DFT results

formula; space group; system; functional; remark; result; lab value
Na3Ga3Te2O12; Ia-3d, No. 230; -; r²SCANh; -; "electronic permittivity 3.21; lowest optical vibration at Γ 91 cm⁻¹; highest vibration at Γ, with the longitudinal shift 862 cm⁻¹"; -
PbNd3O6; R-3, No. 148; temperature: 300; Boltzmann equation in the hybrid HSE06; -; "mean lattice thermal conductivity at 300 K by the Boltzmann equation in HSE06 4.04 W/(m K); lattice thermal conductivity in its worst direction at 300 K by the Boltzmann equation in HSE06 3.94 W/(m K); ratio of the best direction's lattice thermal conductivity to the worst's at 300 K by the Boltzmann equation in HSE06 1.07; mean width of the phonons, as a share of their frequency, at 300 K by the Boltzmann equation in HSE06 2.59 %; share of the lattice thermal conductivity that is tunnelling between modes at 300 K by the Boltzmann equation in HSE06 10.15 %"; -
Mn3WO6; R-3, No. 148; -; harmonic phonons in HSE06 (as a correction to r²SCAN's, with PBEsol+U's Born charges); -; "root-mean-square displacement of O along one axis at 298 K by HSE06 0.094 Å; mean frequency of O's phonons by HSE06 415 cm⁻¹"; -
Ba2MnZn2As2O2; I4/mmm, No. 139; (103) surface; DFT (r2SCAN); -; work function 2.00 eV; -
Cu2CoO4; Fd-3m, No. 227; -; r²SCAN+U; -; "free path beyond which half of the heat is carried at 300 K by the Boltzmann equation in r2SCAN+U 202.0 nm; share of the heat-carrying phonons' scattering that is by four-phonon collisions at 300 K by the Boltzmann equation in r2SCAN+U 4.0 %"; -
AgScSe2; P-3m1, No. 164; -; perturbation theory (r²SCAN); -; electronic permittivity, as AMSET was given it 10.2; -
Al2S3 (dialuminum trisulfide); I41md, No. 109; -; hybrid DFT (HSE06); -; "calculated least direct gap 4.23 eV; density 2.06 g/cm³; energy above competing phases 18 meV/atom"; "Al2S3 (hexagonal, P63mc): density = 2.37 g/cm³; Al2S3 (α, P61): band gap = 4.1 eV (300 K)"
BaLaF5; C2/c, No. 15; -; DFT (r2SCAN); -; electronic permittivity by r2SCAN 2.47; -
IrVO5; Pnma; double counting: following, kelvin: 600, wavelength: 365; r²SCAN+DMFT at 600 K with no U on the anions; -; "paramagnet's gap in DMFT's optics 0.0 eV; reflectance at 365 nm by DMFT 18 %; absorption coefficient at 365 nm by DMFT 30.3 per μm; weight of the conductivity under 0.5 eV by DMFT, as a share of the bands' 96 %; solar absorptance of a metal's flat surface by DMFT 70 %; daylight transmittance of a metal's 10 nm film by DMFT 64 %"; -
Nb2Ru3Zn; P-3m1, No. 164; -; DFT (r2SCAN); -; "spin polarisation of the current, negative for the minority spin 0.00 %; lowest plasma frequency of any direction 2.34 eV; highest plasma frequency of any direction 2.45 eV; resistivity times mean free path 43.0 10⁻¹⁶ Ω m²; resistivity times mean free path, along the best axis 39.8 10⁻¹⁶ Ω m²; resistivity times mean free path, along the worst axis 44.9 10⁻¹⁶ Ω m²"; -
TlTeS; P21, No. 4; (10-1) surface; r²SCAN+rVV10; -; surface energy 0.18 J/m²; -
Y3Ni6Al2; Im-3m; -; r²SCAN, quasi-harmonic to first order; -; "mean linear thermal expansion at 300 K by r2SCAN 11.86 10⁻⁶/K; mean linear thermal expansion from 300 to 1000 K by r2SCAN 12.5 10⁻⁶/K; mean Grüneisen parameter at 300 K by r2SCAN 1.56; thermal pressure coefficient at 300 K by r2SCAN 3.82 MPa/K"; -
MgHfIr2; Fm-3m, No. 225; (110) surface; DFT (r2SCAN); -; surface energy 2.32 J/m²; -
orthorhombic silver indium disulfide; -; -; DFT (r2SCAN); -; calculated band gap 0.97 eV; band gap = 2.01 eV (10 K, photoluminescence)
Mo2RuB2; Pnnm, No. 58; -; G0W0@r²SCAN; -; "lifetime of electrons at 2 eV by G0W0 5.7 fs; inelastic mean free path of electrons at 2 eV by G0W0 1.4 nm; inelastic mean free path of electrons at 5 eV by G0W0 0.6 nm; lifetime of holes at 2 eV by G0W0 8.1 fs; inelastic mean free path of holes at 2 eV by G0W0 1.7 nm"; -
Ag2CuFeO4; P2/m, No. 10; -; r²SCAN+U; -; "density 6.85 g/cm³; energy above competing phases 20 meV/atom"; -
CsNdZnTe3; Cmcm, No. 63; -; r²SCAN+rVV10; -; "density 5.42 g/cm³; energy above competing phases -7 meV/atom"; density = 5.45 g/cm³ (orthorhombic, 153 K, calculated from X-ray cell)
BaAl2Se4; Cccm; -; hybrid DFT (HSE06); -; calculated least direct gap 4.13 eV; -
ordered HgSe0.25S0.75; P3221, No. 154; (10-12) surface; r²SCAN+rVV10; perhaps lowered by a distortion; surface energy 0.56 J/m²; -
AlSiP; R3m, No. 160; temperature: 300, mass of: Si, mass: 72.0; Boltzmann equation in r²SCAN, with Si's mass set to 72; -; "mean lattice thermal conductivity at 300 K by the Boltzmann equation in r2SCAN, with one element's mass changed 53.40 W/(m K); lattice thermal conductivity in its best direction at 300 K by the Boltzmann equation in r2SCAN, with one element's mass changed 62.91 W/(m K); lattice thermal conductivity in its worst direction at 300 K by the Boltzmann equation in r2SCAN, with one element's mass changed 34.38 W/(m K); ratio of the best direction's lattice thermal conductivity to the worst's at 300 K by the Boltzmann equation in r2SCAN, with one element's mass changed 1.83; mean lattice thermal conductivity with one isotope of each element at 300 K by the Boltzmann equation in r2SCAN, with one element's mass changed 54.90 W/(m K); mean width of the phonons, as a share of their frequency, at 300 K by the Boltzmann equation in r2SCAN, with one element's mass changed 0.34 %"; -
LiMg3Zn; Cmcm, No. 63; -; r²SCAN, harmonic; -; "lowest optical phonon at Γ (negative if imaginary) by r2SCAN 80 cm⁻¹; highest phonon at Γ without the LO shift by r2SCAN 360 cm⁻¹; lowest phonon among the waves that double the cell (negative if imaginary) by r2SCAN 69 cm⁻¹; most imaginary phonon (negative, or 0 if there is none) by r2SCAN 0 cm⁻¹; top of the phonon spectrum by r2SCAN 360 cm⁻¹; mean phonon frequency by r2SCAN 201 cm⁻¹"; -
Sc4SnS2; Pnma, No. 62; no spin; DFT (r2SCAN); -; energy of formation -1.45 eV per atom; -
AgInTeS; I212121, No. 24; -; hybrid DFT (HSE06); -; net moment 0.00 μB per atom; -
Zr4Co2In5; P2/m, No. 10; wavelength: 555, thickness: 200; DFT (PBEsol); -; "least plasma energy over polarisations 2.09 eV; ratio of the second-greatest to the greatest of the three principal plasma energies 0.69; reflectance at 555 nm 55 %; plasmonic quality −ε1/ε2 at 555 nm 0.00; lightness L* 78.5; redness a* -1"; -
Ca2SiO4 (calcium orthosilicate); Fd-3m, No. 227; -; hybrid DFT (HSE06); -; volume 12.1 Å³ per atom; Ca2SiO4 (P21/c): volume = 12.32 Å³/atom (diffraction)
SrLa2Cu6; P6/mmm; -; DFT (r2SCAN); -; "density 6.54 g/cm³; energy above competing phases 28 meV/atom; cohesive energy 3.80 eV/atom; states at Fermi level 0.61 per eV per atom"; -
Bi2MnScO6; C2/c, No. 15; -; DFT (r2SCAN); -; "free path beyond which half of the heat is carried at 300 K by the Boltzmann equation in r2SCAN 14.3 nm; share of the heat-carrying phonons' scattering that is by four-phonon collisions at 300 K by the Boltzmann equation in r2SCAN 14.0 %"; -
L12 Fe3Ni; Pm-3m, No. 221; double counting: fixed, bands: r2scan, kelvin: 600; r²SCAN+DMFT at 600 K with a fixed double counting; -; "resistivity's change with a tenth of the assumed scattering rate 10 %; paramagnet's electronic thermal conductivity at 600 K by DMFT 21.3 W/(m K)"; -
AgZn2GaSe4; I-42m, No. 121; -; hybrid DFT (HSE06); -; "lattice thermal conductivity along a at 300 K by the Boltzmann equation in HSE06 3.66 W/(m K); lattice thermal conductivity along b at 300 K by the Boltzmann equation in HSE06 3.66 W/(m K); lattice thermal conductivity along c at 300 K by the Boltzmann equation in HSE06 3.61 W/(m K); free path beyond which half of the heat is carried at 300 K by the Boltzmann equation in HSE06 94.2 nm; mean lattice thermal conductivity with one isotope of each element at 300 K by the Boltzmann equation in HSE06 3.69 W/(m K); share of the heat-carrying phonons' scattering that is by four-phonon collisions at 300 K by the Boltzmann equation in HSE06 18.1 %"; -
MnAl2Si; P63/mmc, No. 194; (10-11) surface; DFT (r2SCAN); -; surface energy 1.54 J/m²; -
Ni7PtSi8; P-1, No. 2; (1-10) surface, no spin; DFT (r2SCAN); -; surface energy 1.83 J/m²; -
cristobalite-type BAsO4; I-4; -; DFT (r2SCAN); -; energy of formation -1.80 eV per atom; -